| Formula | Symmetry | Case | Method | Result | measured |
|---|---|---|---|---|---|
| CoAl | P213 | -0.5% uniaxial strain along [001] | PBEsol | ρ$_{calc}$ 6.094 g/cc; average nearest-neighbor distance 2.359 angstrom; minimum distance from Al to its nearest neighbors 2.359 angstrom; largest Al–ligand distance in the first coordination shell 2.814 angstrom; mean strain normal to the load axis 0.133 % | unstrained CoAl (cubic, Pm-3m): density = 6.04 g/cm³ (theoretical density) |
| Cr2Tl | I4/mmm | -3% biaxial strain in the (001) plane | PBEsol | a 2.942 angstrom; cell parameter along the c axis 10.06 angstrom; ρ$_{calc}$ 11.76 g/cc; average nearest-neighbor distance 2.517 angstrom; minimum distance from Cr to its nearest neighbors 2.340 angstrom; largest Cr–ligand distance in the first coordination shell 2.340 angstrom | - |
| HfZrTiSiO$_{8}$ | P2, No. 3 | biaxial ε$_{∥}$ = +2%, (100) plane | LDA | total energy per atom referenced to zero strain 6.519 meV per atom; direction-averaged in-plane stress σ$_{ip}$ (positive for tension) 4.458 GPa | - |
| zincblende ZnTe | - | biaxial ε$_{∥}$ = -1%, (001) plane | PET-OMat-S (machine-learned potential) | volume per atom 29.3 Å^3/atom | unstrained ZnTe (F-43m): volume = 28.22 Å³/atom (diffraction) |